Calculated properties

With rSCAN, we obtain for CuCo5S8 (F-43m) (remark: doubtful: it includes the strain energy of another functional's geometry) a heat of formation of -0.51 eV/atom.
Calculations on thallium gallium diselenide (TlGaSe₂) (P6̄m2, no. 187) with PBE+D3(BJ) yield a heat of formation of -0.31 eV/atom.
Calculations on rock-salt yttrium monosulfide (Fm3̄m, no. 225) with r²SCAN+rVV10 yield a heat of formation of -2.36 eV/atom.
Calculations on Cd₅Mg₂S₇ (R3m, no. 160) with DFT-PBEsol yield a heat of formation of -0.84 eV/atom.
Calculations on tantalum monocarbide (TaC) (P6̄2m, no. 189) with MACE-MPA-0 (machine-learned potential) yield a heat of formation of -0.14 eV/atom. In experiments on TaC (Fm-3m), the formation enthalpy is -35 kcal/mol, or -0.759 eV/atom (298 K).
With WC, we obtain for PbCdTe₂ (Pmn2₁, no. 31) a heat of formation of -0.28 eV/atom.
With PET-OMAD-S (machine-learned potential), we obtain for MoV₂ (Fd3̄m, no. 227) a heat of formation of 0.00 eV/atom.
Calculations on MgNbC₂ (P4/mmm, no. 123) with DFT-PBE yield a heat of formation of 0.21 eV/atom.
With DFT-PBE, we obtain for Zr₃Si₃N₈ (P6̄, no. 174) a heat of formation of -1.09 eV/atom.
With PET-OMAD-S (machine-learned potential), we obtain for Ir₂Se₃Te (P3m1, no. 156) (remark: doubtful: it includes the strain energy of another functional's geometry) a heat of formation of 0.05 eV/atom.
Calculations on Hf₃TiO₈ (Cmmm, no. 65) with SevenNet-0 (machine-learned potential) yield a heat of formation of -3.34 eV/atom.
With PET-OMAD-S (machine-learned potential), we obtain for C15 yttrium dialuminide a heat of formation of -0.55 eV/atom. When it is measured, the formation enthalpy is -160.4 kJ/mol (Calvet calorimetry).